DFT results

IrPt3Ni3 [R-3] by DFT (PBEsol) → density of states N(E) averaged over approximately EF ± 0.4 eV 1.569 states/eV per atom, spin polarization around the Fermi energy -14.71 %, VRH shear modulus G 102.9 GPa, E_VRH 273.5 GPa, elastic modulus C11 425.5 GPa, elastic modulus C12 207.7 GPa
Hf4O [C2/c] by DFT (PBEsol) → density of states N(E) averaged over approximately EF ± 0.4 eV 0.612 states/eV per atom
TaZr7C4N4 [Pm], Hf at the Zr position (site 5 of 7), 7.14% Hf doping by optB86b-vdW → density of states N(E) averaged over approximately EF ± 0.4 eV 0.317 states/eV per atom
L12 CrPt3 [Pm-3m] by r2SCAN-L → density of states N(E) averaged over approximately EF ± 0.4 eV 1.095 states/eV per atom, spin polarization around the Fermi energy 54.16 %, largest atomic spin magnetic moment 2.868 μB [experiment: ordered moment 2.88 μB (for Cr, polarized neutron diffraction)]
W [Pm-3n], Ir substituting for W (12-fold site), 1 in 32 by DFT (r2SCAN) → density of states N(E) averaged over approximately EF ± 0.4 eV 0.460 states/eV per atom
GaPtGe [F-43m], neutral Ga-site vacancy, calculated in a cell of 24 atoms by SCAN+rVV10 (remark: doubtful) → density of states N(E) averaged over approximately EF ± 0.4 eV 0.391 states/eV per atom
GaZnIrSr [R3m], neutral Ir-site vacancy, calculated in a cell of 32 atoms by DFT (r2SCAN) → density of states N(E) averaged over approximately EF ± 0.4 eV 0.447 states/eV per atom
FeAlSi [I4mm], Pb substituting for Al, 1 in 9 by WC → density of states N(E) averaged over approximately EF ± 0.4 eV 0.575 states/eV per atom, spin polarization around the Fermi energy 1.24 %, total magnetization of the cell 2.234 μB, largest atomic spin magnetic moment 1.041 μB
Cr3Hf4C2N5 [R3m], Zr at the Hf position (site 3 of 4), 8.33% Zr doping by DFT (PBEsol) → density of states N(E) averaged over approximately EF ± 0.4 eV 0.404 states/eV per atom, spin polarization around the Fermi energy 23.51 %, total magnetization of the cell 16.65 μB, largest atomic spin magnetic moment 1.897 μB
Y4C5 [Pbam], Hf at the Y position (5-fold site), on 1 of 16 sublattice sites by rev-vdW-DF2 (remark: doubtful: the cells may differ in a second way, such as a distortion that only some of them made, so their differences needn't come from the stated change) → density of states N(E) averaged over approximately EF ± 0.4 eV 0.309 states/eV per atom
PdTi8Si2Sb4 [C2], neutral O interstitial, calculated in a cell of 30 atoms by MS-B86bl → density of states N(E) averaged over approximately EF ± 0.4 eV 0.727 states/eV per atom
Ga4CuNi3Ca2 [P-4m2], neutral antisite Cu on the Ni sublattice (5-fold site), calculated in a cell of 30 atoms by HISS → density of states N(E) averaged over approximately EF ± 0.4 eV 0.382 states/eV per atom